Formula & Space group & System & experiment & Theory & Remark & Result \\
\hline
Cd$_{5}$MgSTe$_{5}$ & P3m1 & - & - & PET-OMat-S (machine-learned potential) & - & E$_{form}$ -0.54 eV atom⁻¹ \\
ordered LaCuSb$_{0.5}$P$_{0.5}$ & P$\bar{6}$m2 & lattice parameters set to La$_{2}$Pt$_{2}$SbP values & - & TM & - & density of states within about 0.2 eV of the Fermi energy 0.890 states/eV per atom \\
HfTi$_{4}$VN$_{6}$ & P4/mmm & - & - & HSE06 hybrid DFT & doubtful: it includes the strain energy of another functional's geometry & E$_{form}$ -1.65 eV atom⁻¹ \\
bismuth oxytelluride & I4/mmm & +2% [001] uniaxial strain & unstrained Bi2O2Te (tetragonal layered, I4/mmm): a = 3.98, c = 12.7 Å & r2SCAN meta-GGA & - & lattice parameter along the a axis 3.972 Å; cell length c 13.05 Å; crystal density 9.317 g/cc; mean nearest-neighbour distance 2.566 Å; shortest Bi–neighbor distance in the first coordination shell 2.342 Å; first-shell Bi bond distance (max.) 2.342 Å \\
Rb$_{2}$AuBr & Fm$\bar{3}$m & - & - & vdW-DF-cx & - & E$_{form}$ -1.16 eV atom⁻¹ \\
MoAgZn2 & P4/mmm & - & - & DFT (PBEsol) & - & lowest optical phonon frequency at Γ (imaginary shown as negative) 83.02 1/cm \\
1T-platinum disulfide & - & [1$\bar{1}$00]–[0001] shear strain: +1.12% & - & rev-vdW-DF2 & - & lowest optical phonon frequency at Γ (imaginary shown as negative) 292.4 1/cm \\
LaBiAl$_{2}$O$_{6}$ & R3 & - & - & HLE17 & doubtful & hole effective mass (harmonic mean over directions) 3.190 m_0 \\
AuAl4Si & P4/mmm & - & - & PET-OMat-S (machine-learned potential) & - & lowest optical phonon frequency at Γ (imaginary shown as negative) 109.6 1/cm \\
ordered GaSb$_{0.5}$P$_{0.5}$ & P$\bar{4}$m2 & - & - & evGW@r2SCAN & - & calculated energy gap 1.00 eV \\
Ga$_{4}$N$_{2}$AsSb & Pmm2 & - & - & PET-OMAD-S (machine-learned potential) & - & lowest optical phonon frequency at Γ (imaginary shown as negative) -42.52 1/cm \\
CoPd$_{2}$In$_{2}$ & P3m1 & - & - & DFT (PBEsol) & - & lowest optical phonon frequency at Γ (imaginary shown as negative) 95.87 1/cm \\
LaTeF & P$\bar{6}$m2 & - & - & r2SCAN meta-GGA & - & conduction-band effective mass 0.29 m_0 \\
Ba$_{2}$AuInO$_{4}$ & P4/mmm & - & - & r2SCAN meta-GGA & - & E$_{form}$ -2.13 eV atom⁻¹ \\
ordered In$_{0.6}$Ga$_{0.4}$P$_{0.4}$As$_{0.6}$ & R3m & - & - & DFT (PBEsol) & - & K$_{0}$ 64 GPa \\
LiYSe$_{2}$ & R3m & - & - & PET-OMat-S (machine-learned potential) & - & mean atomic volume 24.4 Å³/atom \\